Simulation summary

cubic HfIrPdIn in No. 216 by DFT-PBEsol → elastic constant C44 86.00 GPa, Drude plasma energy (mean over directions) 4.743 eV, resistivity times mean free path, ρλ (mean over directions) 11.74 10⁻¹⁶ Ω m², Poisson's ratio (Hill average) 0.415
cubic Sr2AuP in No. 225 by DFT (r2SCAN) → lattice constant a 7.517 Å, density 6.304 g/cm³, mean distance to the nearest neighbour 3.255 Å, shortest distance from Au to another atom 3.255 Å
rhombohedral Ba2SrCaBi2Br2 in No. 160 by rev-vdW-DF2 → volume 42.0 Å³ per atom
trigonal NbV2Au9 in No. 164 by PET-OMat-S (machine-learned potential) → shear modulus (Hill average) 14.46 GPa, Young's modulus (Hill average) 41.95 GPa, highest zone-centre vibration of the computed cell 177.9 cm⁻¹, Poisson's ratio (Hill average) 0.450, longitudinal speed of sound in a polycrystal 3.225 km/s, transverse speed of sound in a polycrystal 0.971 km/s
rhombohedral In4NP3 in No. 160, +3% (0001) biaxial strain by DFT-PBEsol (remark: doubtful: the average over energy may be far from the value at the Fermi level itself, and can even change the other way) → density of states within about 0.2 eV of the Fermi level 0.057 states/eV per atom
tetragonal CdO in No. 136 by DFT (r2SCAN) → shear modulus (Hill average) 11.90 GPa, Young's modulus (Hill average) 34.20 GPa, elastic constant C11 88.82 GPa, elastic constant C12 82.50 GPa, elastic constant C13 102.0 GPa
BiSb3Te4Br4 in Cm by rVV10 → hole mass (harmonic mean over directions) 0.870 m_e, shear modulus (Hill average) 8.97 GPa, Young's modulus (Hill average) 23.62 GPa, highest zone-centre vibration of the computed cell 168.3 cm⁻¹, energy of mixing from SbTeBr and BiTeBr in the P21/m structure -0.378 meV/atom, Poisson's ratio (Hill average) 0.317
Ni2Ag3 in R-3m, on the lattice of Pt2Ag3 by DFT (r2SCAN) → lowest optical phonon at the zone centre (negative if imaginary) 31.75 cm⁻¹
orthorhombic Ca4N2Se in No. 63 by DFT (r2SCAN) → formation energy -1.32 eV per atom
SbPO4 in Cmcm by r2SCAN+D3(BJ) → static dielectric constant 39.4
InGa2B2Sb5 in R3m, at 1.5 GPa by HISS → theoretical band gap 0.00 eV
CsCl-type KH, +2.4% (001) biaxial strain by hybrid DFT (HSE06) → volume 20.6 Å³ per atom [experiment: unstrained KH (Fm-3m): volume = 23.15 Å³/atom (diffraction)]
orthorhombic BeCd2S3 in No. 36 by DFT (r2SCAN) → formation energy -0.94 eV per atom
tetragonal V4CrNi in No. 123 by DFT-PBEsol → density of states within about 0.2 eV of the Fermi level 1.238 states/eV per atom, shear modulus (Hill average) 54.87 GPa, Young's modulus (Hill average) 151.9 GPa, elastic constant C11 315.9 GPa, elastic constant C12 186.6 GPa, elastic constant C13 164.1 GPa
rhombohedral CdTl4P4S in No. 160, external pressure of 1.5 GPa by HISS → theoretical smallest direct gap 0.335 eV
trigonal SrCaCd2Sn2 in No. 156 by hybrid DFT (HSE06) → elastic constant C33 59.91 GPa, elastic constant C44 37.57 GPa, Poisson's ratio (Hill average) 0.204, longitudinal speed of sound in a polycrystal 3.822 km/s, transverse speed of sound in a polycrystal 2.332 km/s, elastic Debye temperature 252.5 K